Hg2 S4 Tl2 Zn1 (Pbcn)
functional: r2SCAN+rVV10
volumetric mass density: 7.40 g cm⁻³
energy relative to competing phases: 47 meV atom⁻¹
cohesive energy Ec: 2.66 eV atom⁻¹

ordered NbSe0.2S0.8 (P-6m2), spin-orbit: if heavy
functional: phonons alone in r2SCAN, at 300 K
phonon-limited electrical resistivity at 300 K (r2SCAN, including any spin-orbit correction): 27.00 micro-ohm cm
electron mean free path λ at 300 K (r2SCAN, with any SOC correction): 3.6 nm

Ra1 Se7 Tl4 (Pmn2_1)
functional: r2SCAN
volumetric mass density: 6.92 g cm⁻³
energy relative to competing phases: 50 meV atom⁻¹
cohesive energy Ec: 2.89 eV atom⁻¹

Ca1 Mg1 Pd1 Sn1 (F-43m)
functional: r2SCAN+rVV10
modulus of elasticity in shear: 24 GPa
Young modulus: 64 GPa

As4 In6 Rb2 Se1 (Fmm2)
functional: r2SCAN+rVV10
magnetic moment: 0.0 μ_B/atom

1T'''-MoS2 (P31m)
functional: r2SCAN+rVV10
atomic volume: 18 Å³ per atom
observed: MoS2 (R3m): volume 17.73 Å³/atom (diffraction)

B4 Be1 Si1 Zr3 (P-6), spin-orbit: if heavy
functional: r2SCAN
phonon-limited resistivity at 300 K along the most conductive direction (r2SCAN, with any spin-orbit correction): 11.90 micro-ohm cm
ρ_max/ρ_min over directions (r2SCAN, SOC-corrected where applicable): 1.25
phonon-limited resistivity at 77 K from the Ziman formula (r2SCAN, including any spin-orbit correction): 0.83 micro-ohm cm
(1/ρ)(dρ/dT) of the phonon-limited resistivity at 300 K in r2SCAN with any SOC correction: 0.472 % per K
Drude relaxation time at 300 K: 40.0 fs
intraband plasma energy at the r2SCAN level: 3.10 eV

Be1 S2 (P-42_1m)
functional: HSE06
electronic dielectric constant: 3.79
minimum optical phonon frequency at q = 0: 184 cm^-1
highest Γ-point phonon frequency including LO–TO splitting: 643 cm^-1